Calculations on ordered Hf<sub>1.5</sub>Zr<sub>0.5</sub>OTe in P3m1, #156 with rSCAN (remark: doubtful: it includes the strain energy of another functional's geometry) yield a formation enthalpy of -1.40 eV/atom.

Calculations on Rb<sub>2</sub>CdPbTe<sub>4</sub> in I-42m, #121 with DFT-PBEsol yield a lowest optical phonon frequency at Γ (imaginary shown as negative) of 26.75 cm-1.

Calculations on Sn3CdS4 in Pm-3m with DFT (LDA) yield a formation enthalpy of -0.50 eV/atom.

With OFR2, we obtain for AgCu5 in R32 a calculated E<sub>gap</sub> of 0.00 eV.

Calculations on ordered Ta<sub>0.5</sub>Nb<sub>0.5</sub>Te<sub>2</sub> in R3m, #160 with rVV10 yield a calculated E<sub>gap</sub> of 0.00 eV.

With MACE-MPA-0+D3(BJ) (machine-learned potential), we obtain for CuGe<sub>2</sub>O<sub>5</sub> in P-1, #2 a VRH shear modulus G of 69.44 GPa, an E<sub>VRH</sub> of 179.2 GPa, an isotropic Poisson ratio (VRH) of 0.291, an aggregate compressional wave velocity V<sub>P</sub> of 6.451 km/s, an aggregate shear-wave velocity V<sub>S</sub> of 3.504 km/s and a θ<sub>D</sub> from elastic constants of 529.8 K.

Calculations on LaZrO<sub>2</sub> in R-3m, #166 with DFT-PBEsol yield a D(E) averaged from about 0.2 eV below to about 0.2 eV above E<sub>F</sub> of 0.447 states/eV per atom and an average v<sub>F</sub> of 6.143 10⁵ m/s.

With DFT-PBEsol, we obtain for CoNi<sub>4</sub> in I4/m, #87 a lowest optical phonon frequency at Γ (imaginary shown as negative) of 210.6 cm-1.

Calculations on NbP<sub>2</sub> (niobium diphosphide) in C2/m, #12 with HISS yield a calculated E<sub>gap</sub> of 0.00 eV.

With CHGNet 0.3.0 (machine-learned potential), we obtain for Pt<sub>2</sub>Sn<sub>3</sub> in P2<sub>1</sub>/m, #11 (+1.5% (010) biaxial strain) a V/N of 23.4 Å^3/atom. As measured, unstrained Pt2Sn3 (P63/mmc) has a volume of 21.08 Å³/atom (diffraction).

Calculations on PbBeZn2Se4 in P3m1 with DFT-PBEsol yield a V/N of 23.9 Å^3/atom.

With mTASK, we obtain for C<sub>32</sub>H<sub>34</sub>N<sub>2</sub>O<sub>2</sub>S<sub>2</sub> in P-1, #2 (remark: doubtful) a CBM effective mass of 3.43 m_0.

Calculations on Sr<sub>2</sub>InBi<sub>5</sub> in I4/mmm, #139 with PET-OMat-S (machine-learned potential) (remark: without LO-TO splitting) yield a highest phonon wavenumber at q = 0 (without LO–TO splitting) of 115 cm-1.

With DFT-PBEsol, we obtain for InGaSe<sub>3</sub> in P6<sub>3</sub>/mmc, #194 a V/N of 24.7 Å^3/atom.

Calculations on NbInF<sub>3</sub> in Pm-3m, #221 with hybrid DFT (HSE06) yield a D(E) averaged from about 0.2 eV below to about 0.2 eV above E<sub>F</sub> of 1.073 states/eV per atom.

With DFT (r2SCAN), we obtain for NiMn<sub>2</sub>TiO<sub>6</sub> in R3, #146 (remark: doubtful) a directional harmonic mean hole mass ⟨1/m<sub>h</sub>*⟩⁻¹ of 1.330 m_0.

Calculations on ZrSnTe4 in Cmc21 (+1.5% uniaxial strain along [010]) with HSE06+D3 yield a unit-cell edge length a of 4.052 angstrom, a b of 16.87 angstrom, a unit-cell edge length c of 11.34 angstrom, a density ρ of 6.174 g cm⁻³, a mean distance to the closest neighbouring atom of 2.815 angstrom and a min. Te–1NN distance of 2.715 angstrom.

Calculations on CrMnPt<sub>4</sub>Al<sub>2</sub> in P4/mmm, #123 with DFT-PBEsol (remark: not the ground state) yield a lowest optical phonon frequency at Γ (imaginary shown as negative) of 73.07 cm-1.

With hybrid DFT (HSE06), we obtain for GeC (germanium carbide) in R3m, #160 a formation enthalpy of 0.35 eV/atom.

Calculations on Mn5Al6 in Immm with rev-vdW-DF2 yield a net magnetic moment μ of 1.08 Bohr magnetons per atom.

With DFT (r2SCAN), we obtain for Zr4TaN4 in I4/m a unit-cell edge length a of 7.091 angstrom, a unit-cell edge length c of 4.639 angstrom, a density ρ of 8.570 g cm⁻³, a mean distance to the closest neighbouring atom of 2.218 angstrom, a min. Ta–1NN distance of 2.208 angstrom and a longest center-to-vertex distance in the Ta coordination polyhedron of 2.208 angstrom.

With SevenNet-0 (machine-learned potential), we obtain for CsLaOTe in R3m, #160 a V/N of 31.8 Å^3/atom.

Calculations on KInCl<sub>3</sub> in R3, #146 with DFT (LDA) yield a directional harmonic mean hole mass ⟨1/m<sub>h</sub>*⟩⁻¹ of 1.234 m_0.

Calculations on Sr<sub>2</sub>AgMg in P2<sub>1</sub>/m, #11 with DFT (r2SCAN) yield a V/N of 35.6 Å^3/atom.

Calculations on ScSb in P63/mmc (started as wurtzite) with r²SCAN+D3(BJ)-ATM+SOC yield a V/N of 30.9 Å^3/atom. When ScSb (Fm-3m) is measured, the volume is 24.87 Å³/atom (diffraction).

Calculations on ordered AlP<sub>0.875</sub>As<sub>0.125</sub> in Fmm2, #42 with MGGAC yield a directional harmonic mean hole mass ⟨1/m<sub>h</sub>*⟩⁻¹ of 0.405 m_0.

Calculations on ordered Hf<sub>0.75</sub>Zr<sub>0.25</sub>O<sub>2</sub> in I-42m, #121 (+1% (001) biaxial strain) with DFT (r2SCAN) yield a V/N of 11.3 Å^3/atom.

With r²SCAN+D3(BJ), we obtain for tetradymite-type Sb2SeTe2 in R-3m (-1% biaxial strain in the (11-20) plane) an out-of-plane strain normal to (11-20) of 0.483 %.

With vdW-DF2, we obtain for Li<sub>2</sub>Ni<sub>3</sub>As in R-3m, #166 a D(E) averaged from about 0.2 eV below to about 0.2 eV above E<sub>F</sub> of 0.566 states/eV per atom.

With DFT (LDA), we obtain for CoSbS<sub>3</sub> in C2/m, #12 (remark: doubtful: it includes the strain energy of another functional's geometry) a formation enthalpy of -0.38 eV/atom.

Calculations on CoPd4Ni2Ag in P4mm with EAM (force field) yield a VRH shear modulus G of 48.80 GPa, an E<sub>VRH</sub> of 132.9 GPa, an elastic stiffness coefficient c<sub>11</sub> of 239.1 GPa, an elastic stiffness coefficient c<sub>12</sub> of 99.39 GPa, an elastic stiffness coefficient c<sub>13</sub> of 142.8 GPa and an elastic stiffness coefficient c<sub>33</sub> of 187.8 GPa.

With DFT (r2SCAN), we obtain for ordered Hf<sub>0.5</sub>Ti<sub>1.5</sub>Ge in P-3m1, #164 a density ρ of 7.832 g cm⁻³, a mean distance to the closest neighbouring atom of 2.660 angstrom, a unit-cell edge length a of 4.596 angstrom, a unit-cell edge length c of 10.83 angstrom and an avg. NN distance at the Ge site (11 neighbors) of 2.841 angstrom.